{"formula": "CdSb (cadmium monoantimonide)", "sg": "Pbca, orthorhombic", "case": "(010) facet, slab thickness = 4.1 Å", "xc": "DFT-LDA", "E_vac − E_VBM [eV]": 4.70}
{"formula": "(110) zincblende copper monochloride surface", "sg": "F-43m, cubic", "case": "slab thickness = 3.8 Å", "xc": "GGA-PBE", "E_vac − E_VBM [eV]": 4.74}
{"formula": "ZnTe", "sg": "F-43m", "case": "(110) surface, 13.0 Å film", "xc": "PBE0@PBE", "E_vac − E_VBM [eV]": 6.03, "experimental value": "ionisation energy 5.75 eV ((110) face)"}
{"formula": "GeS", "case": "neutral S-on-Ge antisite in a sheet, 32-atom cell", "xc": "GGA-PBE", "remark": "doubtful", "E_vac − E_VBM [eV]": 4.99}
{"formula": "(10-10) AlInO3 surface", "sg": "P63/mmc, hexagonal", "case": "slab thickness = 8.5 Å", "xc": "HSE06@PBE", "E_vac − E_VBM [eV]": 6.95}
{"formula": "litharge (plumbous oxide)", "case": "ultrathin sheet, number of layers: 4", "xc": "DFT-LDA", "E_vac − E_VBM [eV]": 4.45}
{"formula": "(11-20) ZnSiSb2 surface", "sg": "R3m, rhombohedral", "case": "slab thickness = 4.3 Å", "xc": "GGA-PBE", "E_vac − E_VBM [eV]": 5.03}
{"formula": "(11-20) MgPbO3 surface", "sg": "R3c, rhombohedral", "case": "slab thickness = 8.1 Å", "xc": "HSE", "E_vac − E_VBM [eV]": 7.92}
{"formula": "rutile SnO2", "sg": "P42/mnm", "case": "(100) surface, 9.7 Å film", "xc": "GGA-PBEsol", "E_vac − E_VBM [eV]": 8.02, "experimental value": "SnO2 (P42/mnm): ionisation energy 7.9 eV (valence band maximum relative to vacuum)"}
{"formula": "In2PSb", "sg": "P3m1", "case": "(11-20) surface, 13.3 Å film", "xc": "GGA-PBE", "E_vac − E_VBM [eV]": 4.66}
{"formula": "(11-20) LiMgH3 surface", "sg": "R3c, rhombohedral", "case": "slab thickness = 5.0 Å", "xc": "r²SCAN", "E_vac − E_VBM [eV]": 5.45}
{"formula": "Cd2ZnCl6", "sg": "C2/m", "case": "sheet, 2 layers", "xc": "PBEsol+D3(BJ)", "E_vac − E_VBM [eV]": 7.89}
{"formula": "H3OF", "sg": "Pnma, orthorhombic", "case": "ultrathin sheet, 1 ML", "xc": "PBE+D3(BJ)", "E_vac − E_VBM [eV]": 8.85}
{"formula": "trigonal Te", "sg": "P3121", "case": "(0001) surface, 11.9 Å film", "xc": "HSE", "E_vac − E_VBM [eV]": 5.38, "experimental value": "Te (P3121): ionisation energy 4.9 eV (photoemission threshold)"}
{"formula": "P", "case": "sheet", "xc": "HSE06@PBE", "E_vac − E_VBM [eV]": 6.63}
{"formula": "(11-20) GaAl2PAs2 surface", "sg": "P3m1, trigonal", "case": "slab thickness = 4.0 Å", "xc": "GGA-PBE", "E_vac − E_VBM [eV]": 5.57}
{"formula": "thortveitite-type Mg2As2O7", "sg": "C2/m", "case": "(110) surface, 5.1 Å film", "xc": "GGA-PBE", "E_vac − E_VBM [eV]": 7.65}
{"formula": "SnSSe", "sg": "C2/m, monoclinic", "case": "ultrathin sheet, 1 ML", "xc": "r²SCAN", "E_vac − E_VBM [eV]": 6.45}
{"formula": "GaAlN2", "case": "film with its surfaces parallel to the (11-20) planes, t ≈ 8 Å, outermost Ga atoms replaced with Sc", "xc": "DFT-LDA", "E_vac − E_VBM [eV]": 4.54}
{"formula": "Sc2Ge2S5", "case": "ultrathin sheet", "xc": "GGA-PBEsol", "E_vac − E_VBM [eV]": 5.93}
{"formula": "InS (indium(II) sulfide)", "sg": "P63/mmc, hexagonal", "case": "ultrathin sheet, number of layers: 2", "xc": "DFT-LDA", "E_vac − E_VBM [eV]": 6.30}
{"formula": "(11-20) GeSi2 surface", "sg": "P3m1, trigonal", "case": "H-terminated 7.9 Å slab", "xc": "GGA-PBEsol", "E_vac − E_VBM [eV]": 4.59}
{"formula": "GeBi2Te4", "sg": "R3m", "case": "sheet, 1 layer", "xc": "GGA-PBE", "remark": "doubtful", "E_vac − E_VBM [eV]": 4.61}
{"formula": "Pt3Se5S", "sg": "R3, rhombohedral", "case": "ultrathin sheet, number of layers: 2", "xc": "PBE+D3(BJ)", "remark": "doubtful", "E_vac − E_VBM [eV]": 5.06}
{"formula": "(11-20) CaMgTe2 surface", "sg": "P3m1, trigonal", "case": "slab thickness = 7.1 Å", "xc": "LAK", "E_vac − E_VBM [eV]": 5.49}
{"formula": "Ge2Si3", "sg": "C2/m", "case": "(100) surface, 11.4 Å film, hydrogen-capped", "xc": "HSE06@PBE", "E_vac − E_VBM [eV]": 5.03}
{"formula": "ZrO2", "sg": "Pca21", "case": "(100) surface, 10.6 Å film", "xc": "GGA-PBE", "remark": "doubtful: the cells may differ in a second way, such as a distortion that only some of them made, so their differences needn't come from the stated change", "E_vac − E_VBM [eV]": 7.08}
{"formula": "(110) CuPN2 surface", "sg": "I-42d, tetragonal", "case": "slab thickness = 9.3 Å", "xc": "PBE+D4", "E_vac − E_VBM [eV]": 5.57}
{"formula": "ε-GaTe", "sg": "P-6m2", "case": "sheet, 1 layer", "xc": "r2SCAN+rVV10", "E_vac − E_VBM [eV]": 5.57, "experimental value": "GaTe (C2/m): ionisation energy 4.95 eV"}
{"formula": "ScAlN2", "case": "(11-20) film, about 9 Å thick ({110} on the underlying cubic axes), with B for the outermost Al", "xc": "r²SCAN", "E_vac − E_VBM [eV]": 3.78}
{"formula": "(010) Sr2PbO4-type dicadmium stannate surface", "case": "slab thickness = 14.9 Å", "xc": "GGA-PBEsol", "E_vac − E_VBM [eV]": 5.92}
{"formula": "(110) Sc2YN3 surface", "sg": "I4/mmm, tetragonal", "case": "slab thickness = 4.6 Å", "xc": "GGA-PBEsol", "E_vac − E_VBM [eV]": 2.97}